Simulation summary

Task: estimate the DFT-r2SCAN result for Mg$_{3}$CdTeS$_{3}$ (space group R3m) (+0.5% uniaxial strain along [11-20]).
Answer: lowest zone-centre optic mode frequency (negative when imaginary) 64.68 cm⁻¹, one-third of the trace of the high-frequency dielectric tensor 4.548 and directionally averaged long-wavelength refractive index 2.133

Q: What does DFT-HSE06 give for magnesium metasilicate (MgSiO$_{3}$) (space group Ibam) (+2.25% shear strain between [001] and [010])?
A: The lowest zone-centre optic mode frequency (negative when imaginary) is 28.00 cm⁻¹.

Task: estimate the DFT-r2SCAN result for zirconium orthogermanate (ZrGeO$_{4}$) (space group Cmmm) (-0.75% uniaxial strain along [100]).
Answer: lattice constant a 6.479 angstrom, cell parameter along the b axis 6.679 angstrom, c-axis length 3.078 angstrom, density ρ 5.681 g/cc, average nearest-neighbor distance 1.933 angstrom and minimum first-shell distance around O 1.868 angstrom

Q: What does DFT-r2SCAN give for LaCoNiAs$_{2}$ (space group I$\bar{4}$m2) (remark: doubtful: it relaxed to a cell whose proportions differ from the given one's by over 8%)?
A: The electronic DOS in a window of about ±0.2 eV centered on the Fermi energy is 0.446 states/eV per atom, the spin polarisation near the Fermi level is 1.19 % and the maximum local spin moment is 1.406 μB.

Q: What does DFT-PBEsol give for RbTaF6 (space group Fm-3m)?
A: The static dielectric constant κ is 3.5.

Q: What does DFT-HSE06 give for Au$_{3}$Ag$_{4}$ (space group Immm)?
A: The computed band gap E$_{g}$ is 0.00 eV.

Task: estimate the DFT-PBEsol result for rubidium monogermanide (RbGe) (space group P$\bar{6}$2m).
Answer: lowest zone-centre optic mode frequency (negative when imaginary) 20.11 cm⁻¹

Measurements on BaMoO4 (I41/a) find a Debye temperature of 295 K (calorimetric, relaxation calorimetry at very low temperatures).
Q: What does DFT-r2SCAN give for scheelite-type barium molybdate(VI) (space group I4$_{1}$/a)?
A: The C$_{44}$ is 28.99 GPa, the maximum zone-centre vibrational frequency of the computational cell is 902.0 cm⁻¹, the Poisson's ratio ν$_{H}$ in the Hill approximation is 0.321, the polycrystalline longitudinal sound velocity is 4.476 km/s, the aggregate shear-wave velocity V$_{S}$ is 2.296 km/s and the Debye temperature derived from elastic moduli is 299.2 K.

Q: What does DFT-PBEsol give for ZnCrF6 (space group R-3) (+1.2% uniaxial strain along [0001])?
A: The mean atomic volume is 12.1 Å3/atom.

Task: estimate the DFT-PBEsol result for Ge$_{2}$HfO$_{4}$ (space group P4$_{2}$/mbc).
Answer: m$_{e}$* 0.58 m₀

Q: What does GAM give for MgPbSSe (space group C2/m) (remark: doubtful)?
A: The m$_{e}$* is 0.34 m₀.

Task: estimate the DFT-PBEsol result for Sr$_{2}$Pd (space group I4/mmm).
Answer: isotropic shear modulus μ (Hill approximation) 12.77 GPa, isotropic Young's modulus in the Voigt–Reuss–Hill (VRH) scheme 32.66 GPa, C$_{11}$ 59.51 GPa, C$_{12}$ 9.92 GPa, C$_{13}$ 12.20 GPa and C$_{33}$ 37.73 GPa